DFT-PBEsol gives Co4Pd6Pt4Be intermetallic (I4/mmm) (remark: the magnetic order is undecided) a site magnetic moment (max.) of 1.88 Bohr magnetons, a net magnetization of 0.52 T and an unsigned degree of spin polarisation at EF of 31 %.
DFT (r2SCAN) gives chalcopyrite CdGeP2 an average volume per atom of 22.4 Å^3/atom. Experimentally, CdGeP2 (I-42d) has a volume of 22.15 Å³/atom (diffraction).
DFT (r2SCAN) gives the rubidium protactinium sulfide RbPaS3 (Pm-3m) a high-frequency dielectric constant ε∞ (r2SCAN) of 7.21.
r2SCAN+U predicts that CrAsO4 (I41md) has a formation energy from the elements of -1.81 eV/atom. When CrAsO4 (phase not stated) is measured, the formation enthalpy is -1062.1 kJ/mol, or -1.8347 eV/atom (298.15 K).